When Co2MnGe (Fm-3m) is measured, the ordered moment is 0.93 μB (for Co, XMCD) and the ordered moment is 3.6 μB (L21, for Mn). At the HSEsol level, Co2MnGe in Fm-3m shows a spin magnetic moment of Co of 1.12 μ_B and a spin magnetic moment of Mn of 3.48 μ_B.
In experiments on Co1 S2 (Pa-3), the ordered moment is 0.85 μB (for Co, neutron diffraction). According to BEEF-vdW, Co1 S2 in Pa3̄, No. 205 has a spin magnetic moment of Co of 0.96 μ_B.